Computed values

Compound & Space group & Case & Functional & Remark & Result & measured \\
\hline
Co-Au-Cu-Sn compound CoAuCu$_{4}$Sn$_{6}$ & P$\bar{3}$m1, no. 164 & at 10 GPa & r2SCAN & - & calculated band gap E$_{g}$ 0.00 eV & - \\
Pt4Ag2Se3S3 & P3m1 & - & LAK & doubtful: it includes the strain energy of another functional's geometry & enthalpy of formation -0.44 eV per atom & - \\
cesium scandium mercury fluoride (CsScHgF$_{6}$) & P312, no. 149 & - & LDA & - & enthalpy of formation -3.31 eV per atom & - \\
Zn$_{5}$SeTe$_{4}$ & I$\bar{4}$, no. 82 & - & optPBE-vdW & - & volume per atom 28.6 Å3/atom & - \\
Zr$_{2}$N$_{2}$O & I4/mmm, no. 139 & +1% biaxial strain in the (100) plane & DSH & - & calculated E$_{g}$ (direct) 3.668 eV & - \\
C$_{16}$H$_{24}$I$_{4}$CuN$_{2}$ & C2, no. 5 & - & TPSSh & - & calculated band gap E$_{g}$ 1.16 eV & - \\
platinum zirconium oxide (Pt$_{2}$Zr$_{2}$O) & P4/mmm, no. 123 & - & LDA & - & D(E) averaged from about 0.2 eV below to about 0.2 eV above E$_{F}$ 0.699 states/eV per atom; modulus of rigidity (Hill average) 61.64 GPa; VRH-averaged elastic modulus E 168.7 GPa; second-order elastic constant C$_{11}$ 354.6 GPa; second-order elastic constant C$_{12}$ 149.6 GPa; second-order elastic constant C$_{13}$ 143.2 GPa & - \\
CdZnTe2 & P-4m2 & +1% uniaxial strain along [110] & GLLB-SC & - & calculated band gap E$_{g}$ 1.42 eV & - \\
CaGeF$_{6}$ & P$\bar{3}$1c, no. 163 & - & PBEsol & - & enthalpy of formation -3.06 eV per atom & - \\
TaPtS$_{2}$Se$_{2}$ & P2/m, no. 10 & at 8 GPa & OFR2 & - & D(E) averaged from about 0.2 eV below to about 0.2 eV above E$_{F}$ 0.568 states/eV per atom & - \\
SnGe4Se5 & Immm & - & LAK & doubtful: it includes the strain energy of another functional's geometry & enthalpy of formation -0.05 eV per atom & - \\
Ba3In2As2P2 & Cm & +1.5% biaxial strain in the (001) plane & r2SCAN0 & - & calculated band gap E$_{g}$ 1.69 eV & - \\
Zn$_{6}$Hg$_{2}$S$_{6}$TeSe & Imm2, no. 44 & - & AM05 & - & reciprocal of the direction-averaged inverse hole effective mass 0.254 m0 & - \\
strontium gallium tantalum oxide (SrGaTaO$_{5}$) & C2/c, no. 15 & - & MACE-MPA-0 (machine-learned potential) & - & modulus of rigidity (Hill average) 51.88 GPa; VRH-averaged elastic modulus E 133.9 GPa; Poisson's ratio ν$_{H}$ in the Hill approximation 0.290; aggregate compressional wave velocity V$_{P}$ 5.353 km/s; aggregate shear-wave velocity V$_{S}$ 2.911 km/s; Debye temperature from elastic constants 399.4 K & - \\
C$_{8}$H$_{12}$O$_{4}$ & P$\bar{1}$, no. 2 & at 4 GPa & HSE06+D3(BJ) & without LO-TO splitting & highest Γ-point phonon frequency 3678 1/cm & - \\
W$_{2}$CrTe$_{4}$Se$_{2}$ & P3m1, no. 156 & no spin & r2SCAN+rVV10 & doubtful: the cells may differ in a second way, such as a distortion that only some of them made, so their differences needn't come from the stated change & energy relative to the FM-initialized state 665.0 meV per Cr atom & - \\
Ag-Al compound AgAl$_{5}$ & P4/mmm, no. 123 & - & PET-OMat-S (machine-learned potential) & - & modulus of rigidity (Hill average) 20.07 GPa; VRH-averaged elastic modulus E 55.44 GPa; second-order elastic constant C$_{11}$ 106.0 GPa; second-order elastic constant C$_{12}$ 63.60 GPa; second-order elastic constant C$_{13}$ 61.31 GPa; second-order elastic constant C$_{33}$ 116.3 GPa & - \\
K2NiF4-type dicalcium germanate & - & +1% uniaxial strain along [110] & r2SCAN & - & volume per atom 11.8 Å3/atom & unstrained Ca2GeO4 (Pnma): volume 14.46 Å³/atom (295 K, diffraction) \\
InGa4Sb5 & Imm2 & - & PET-OMat-S (machine-learned potential) & - & enthalpy of formation -0.13 eV per atom & - \\
C$_{6}$H$_{6}$In$_{2}$F$_{2}$O$_{4}$ & P$\bar{1}$, no. 2 & at 0.5 GPa & HSE06+D3 & - & volume per atom 10.8 Å3/atom & - \\
Ir-Pt-Al compound Ir$_{2}$PtAl$_{3}$ & Cmmm, no. 65 & - & HSE06 & - & calculated band gap E$_{g}$ 0.00 eV & - \\
Na$_{2}$HPSe$_{4}$ & P1, no. 1 & on the lattice of Cu2HPSe4 & GW (G0W0 from r2SCAN) & - & calculated band gap E$_{g}$ 2.83 eV & - \\
V-Pd-In compound VPd$_{6}$In & P4/mmm, no. 123 & at 5 GPa & r2SCAN+D3(BJ) & - & calculated band gap E$_{g}$ 0.00 eV & - \\
SiMnSe4 & C2/m & - & rVV10 & - & net magnetic moment μ 0.47 Bohr magnetons per atom & - \\